Calculated properties

ZrO2 (P42/nmc), -2% uniaxial strain along [001] / GGA-PBEsol (remark: without LO-TO splitting) / top optical phonon: 664 cm⁻¹ [expt.: unstrained ZrO2 (tetragonal, P42/nmc): highest zone-centre phonon = 648 cm⁻¹ (powder, Raman spectroscopy)]
AgAlTeSe (I212121) / GGA-PBEsol (remark: doubtful) / mean electronic relative permittivity: 8.336 / long-wavelength refractive index (mean over directions): 2.887
titanium vanadium silicide (TiVSi) (P4/nmm) / HISS / density of states within about 0.2 eV of the Fermi level: 0.411 states/eV per atom
intermetallic Zr2PdAl2 (P4/mbm) / PET-OMat-S (machine-learned potential) (remark: without LO-TO splitting) / top optical phonon: 381 cm⁻¹
wurtzite CdTe (P63mc) / GGA-PBEsol / volume: 34.3 Å³ per atom [expt.: CdTe (F-43m): volume = 34.01 Å³/atom (diffraction)]
t-hafnium dioxide / r²SCAN (remark: doubtful: two programs disagree under PBEsol) / static permittivity: 120.5 [expt.: HfO2 (phase not stated): static permittivity = 25 (298 K)]
Ba4PBiO (I4mm) / HSEsol (remark: without LO-TO splitting) / top optical phonon: 292 cm⁻¹
potassium aluminum hydride (K2AlH5) (P4/mmm) / r²SCAN (remark: without LO-TO splitting) / top optical phonon: 1516 cm⁻¹